Calculated properties

We ran r2SCAN meta-GGA on PdMoW2 (#123) (remark: without LO-TO splitting) and found that its highest Γ-point phonon frequency is 251 1/cm.
We ran DFT (PBEsol) on Zr2CS MAX phase (P63/mmc) and found that its bulk resistivity at room temperature is 13.1 μΩ·cm. In the lab, it shows a resistivity of 176 μΩ cm (211 MAX phase, hexagonal, ceramic, 99.2% dense, 293.15 K, four-probe).
We ran PET-MAD-S 1.6 (machine-learned potential) on W2V5Zr (#139) and found that its B0 is 170 GPa.
When SC16 gallium arsenide (#205) (ε_biax = +0.75% in the (111) plane) is calculated with GFN1-xTB (tight binding), the energy difference ΔE with respect to the unstrained lattice is 0.800 meV atom⁻¹ and the average in-plane stress (σxx + σyy)/2 (tensile > 0) is 0.758 GPa.
We ran M11-L on barium hafnium sulfide (#12) and found that its computed electronic band gap is 0.83 eV.
When TiRhZn (P-3m1) is calculated with r2SCAN meta-GGA, the bulk resistivity at room temperature is 42.0 μΩ·cm.
When Cu2Sn3Al (#42) (uniaxially strained by -1.2% along [010]) is calculated with revTPSS, the DOS within ~0.2 eV of EF is 0.362 states/eV per atom.
We ran PET-OMAD-S (machine-learned potential) on BeMgGe2P4 (#82) (ε_biax = -2% in the (110) plane) and found that its energy difference ΔE with respect to the unstrained lattice is 7.212 meV atom⁻¹ and its average in-plane stress (σxx + σyy)/2 (tensile > 0) is -2.979 GPa.